Computed values

Compound	Space group	Case	Functional	Remark	Calculated band gap [eV]	measured
orthorhombic K₂AgVS₄	Fddd, No. 70	geometry from r2SCAN plus rVV10 nonlocal correlation	mTASK	-	1.99	-
tetragonal K₂Ce(PO₄)₂	I4₁/amd, No. 141	-	rVV10	-	1.44	K2Ce(PO4)2 (P21/c): band gap 2.46 eV (optical absorption)
CsIO3	R3m	on the r2SCAN structure	QSGW	-	6.63	band gap 4.2 eV (powder)
triclinic CsCuS₆	P1̄, No. 2	-	B3LYP	it relaxed far from the starting structure	2.88	band gap 2.2 eV
chalcopyrite ZnGeAs2	I-42d	-	HSE06	-	0.98	band gap 1.16 eV (thermal gap, extrapolated to 0 K, conductivity)
BaV2O6·H2O	P212121	-	HSE06+D3	-	4.88	-
layered Cs₃Sb₂I₉	-	-	PBE+D3	-	1.37	band gap 2.05 eV (layered perovskite)
minium (Pb₃O₄)	-	structure from r2SCAN relaxation	r2SCAN0	-	3.01	band gap 2.25 eV (red lead)
orthorhombic CsYZnSe₃	Cmcm, No. 63	geometry from r2SCAN plus rVV10 nonlocal correlation	B3LYP	-	3.49	band gap 2.29 eV ((001) face, optical)
B1 CrN	-	-	MS2	-	0.62	-
cubic HgCr₂Se₄	Fd3̄m, No. 227	-	r2SCAN0	-	1.37	band gap 0.3 eV (20 K, ARPES)
Fe2BP3O12	P63/m	-	B3LYP	-	4.05	-
orthorhombic BaSi₂O₅	-	-	PBE0	-	7.33	-
bixbyite-type Tm₂S₃	-	structure from r2SCAN relaxation	CAM-B3LYP	4f levels left out	6.01	Tm2S3 (cubic): band gap 2.43 eV
olivine-type Cd₂GeO₄	Pnma, No. 62	structure from r2SCAN relaxation	B3LYP	-	3.11	band gap 3.15 eV (indirect)
monoclinic NaSbS2	C2/c	on the r2SCAN structure	G₀W₀@r2SCAN, plus r2SCAN's shift by spin-orbit coupling	-	1.90	band gap 1.73 eV (monoclinic, powder, 300 K, UV-Vis diffuse reflectance)
orthorhombic Cs₂Ba₃(P₂O₇)₂	P2₁2₁2₁, No. 19	-	HSE06+D3	-	6.77	-
rock-salt LaN	Fm3̄m, No. 225	-	PBE	-	0.00	-
1:2 ordered perovskite Ba₃MgTa₂O₉	-	structure from r2SCAN relaxation	HSE06 with spin-orbit coupling	-	4.81	-
triclinic NaYbP₂S₆	P1̄, No. 2	-	PBE	-	0.00	-
monoclinic KEuSiS₄	P2₁, No. 4	-	HSEsol	-	1.09	band gap 1.72 eV
CsTmCdTe3	Cmcm	on the r2SCAN+rVV10 structure	DD-r2SCANH	4f levels left out	2.67	band gap 2.01 eV (orthorhombic)
tetragonal LiAlO₂	P4₁2₁2, No. 92	-	r2SCANh	-	6.42	-
Pd3P2S8	P-3m1	-	r2SCANh	-	2.48	optical gap 2.2 eV (approximate value)
orthorhombic HoFeO₃	-	-	r2SCAN+rVV10	4f levels left out	1.62	band gap 2.07 eV (orthorhombic GdFeO3-type perovskite, powder, 300 K, UV-Vis-NIR absorption)
defect chalcopyrite ZnIn₂Te₄	-	-	HSEsol	-	1.71	band gap 1.4 eV (roughly, a direct gap, at an unstated temperature, by optical absorption)
rock-salt BaSe	-	geometry from r2SCAN plus rVV10 nonlocal correlation	G₀W₀@r2SCAN, plus r2SCAN's shift by spin-orbit coupling	-	3.46	band gap 3.7 eV
scheelite-type SrMoO₄	I4₁/a, No. 88	structure from r2SCAN relaxation	HSE06	-	5.25	-
monoclinic CsBa₂SnS₄Cl	P2₁/c, No. 14	geometry from r2SCAN plus rVV10 nonlocal correlation	DD-r2SCANH with spin-orbit coupling	-	4.67	CsBa2SnS4Cl (α, monoclinic): band gap 2.6 eV
chalcopyrite CdSnP₂	-	-	r2SCANh	-	1.28	band gap 1.17 eV (chalcopyrite)
monoclinic Bi₃O₄Cl	C2/c, No. 15	structure from r2SCAN relaxation	PBE0	-	4.30	optical gap 2.79 eV (at an unstated temperature, on a powder)
manganosite (MnO)	-	-	PBE+U	-	1.60	band gap 3.6 eV